With rVV10, we obtain for VNO5 (#129) (remark: without LO-TO splitting) a top zone-centre optical mode of 978 cm-1.

Calculations on ordered Cs1.5RbLi0.5Sb (#166) with GGA-PBEsol (remark: without LO-TO splitting) yield a top zone-centre optical mode of 448 cm-1.

Calculations on WTi2Si6 (C222) with GGA-PBEsol (remark: without LO-TO splitting) yield a top zone-centre optical mode of 420 cm-1.

Calculations on ordered Rb0.5Li0.5NaSe0.5S0.5 (#44) with MACE-MPA-0 (machine-learned potential) (remark: without LO-TO splitting) yield a top zone-centre optical mode of 372 cm-1.

With r²SCAN, we obtain for Pd3PtGe4 (Pm) (remark: without LO-TO splitting) a top zone-centre optical mode of 240 cm-1.

Calculations on Hf2TiSe6 (R-3) (-3% biaxial strain in the (0001) plane) with r2SCAN+D3(BJ) (remark: without LO-TO splitting) yield a top zone-centre optical mode of 271 cm-1.

As measured, ZnIn2Te4 (I-4) has a highest zone-centre phonon of 171 cm⁻¹ (far-infrared reflectivity). Calculations on ZnIn2Te4 (zinc indium telluride) (#160) with SevenNet-l3i5+D3(BJ) (machine-learned potential) (remark: without LO-TO splitting) yield a top zone-centre optical mode of 176 cm-1.

With r²SCAN, we obtain for A15 vanadium-gallium (+5.4% shear strain between [110] and [001]) (remark: without LO-TO splitting) a top zone-centre optical mode of 267 cm-1.

In the lab, unstrained LaNbO4 (monoclinic fergusonite, C2/c) shows a highest zone-centre phonon of 803.4 cm⁻¹ (powder, 300 K, Raman spectroscopy). With GGA-PBEsol, we obtain for fergusonite lanthanum niobate (-0.8% uniaxial strain along [001]) (remark: without LO-TO splitting) a top zone-centre optical mode of 784 cm-1.

Calculations on Li2TlAlSe4 (I-4) (-2% biaxial strain in the (001) plane) with GGA-PBEsol (remark: without LO-TO splitting) yield a top zone-centre optical mode of 386 cm-1.

Calculations on Heusler Co2MnSb (Fm-3m) with r²SCAN (remark: without LO-TO splitting) yield a top zone-centre optical mode of 240 cm-1.

With GGA-PBEsol, we obtain for TlSbTeO6 (#149) (remark: without LO-TO splitting) a top zone-centre optical mode of 652 cm-1.

With r²SCAN, we obtain for MnGaGe (#129) (+1.5% shear strain between [110] and [001]) (remark: without LO-TO splitting) a top zone-centre optical mode of 256 cm-1.

With rVV10, we obtain for alpha-lead monoxide (+3% biaxial strain in the (110) plane, other dimensions held) (remark: without LO-TO splitting) a top zone-centre optical mode of 380 cm-1.

Calculations on In4AlSb5 (I-4m2) with MACE-MPA-0+D3(BJ) (machine-learned potential) (remark: without LO-TO splitting) yield a top zone-centre optical mode of 287 cm-1.

With r²SCAN, we obtain for ordered Zn0.25Cd0.75Te0.75Se0.25 (#160) (remark: without LO-TO splitting) a top zone-centre optical mode of 175 cm-1.

Calculations on MgHfAu2 (Fm-3m) with GGA-PBEsol (remark: without LO-TO splitting) yield a top zone-centre optical mode of 244 cm-1.

With HSE, we obtain for YAu2Ge2 (#139) (remark: without LO-TO splitting) a top zone-centre optical mode of 289 cm-1.

With r²SCAN, we obtain for MgCd2Zn3S6 (Pmm2) (remark: without LO-TO splitting) a top zone-centre optical mode of 399 cm-1.

Calculations on Cd3Zn3S2Te4 (#156) (+2.25% shear strain between [1-100] and [0001]) with PET-OMAD-S (machine-learned potential) (remark: without LO-TO splitting) yield a top zone-centre optical mode of 301 cm-1.

With HISS, we obtain for ZrNbAs (#139) (remark: without LO-TO splitting) a top zone-centre optical mode of 301 cm-1.

Calculations on V2TiSiC4 (P3m1) (+0.75% uniaxial strain along [0001]) with r²SCAN (remark: without LO-TO splitting) yield a top zone-centre optical mode of 739 cm-1.

With GGA-PBEsol, we obtain for Li2SrI4 (C2/m) (on the lattice of Li2CaI4) (remark: without LO-TO splitting) a top zone-centre optical mode of 336 cm-1.

Calculations on CsCl-type TiRu (-1.5% uniaxial strain along [111]) with r²SCAN (remark: without LO-TO splitting) yield a top zone-centre optical mode of 238 cm-1.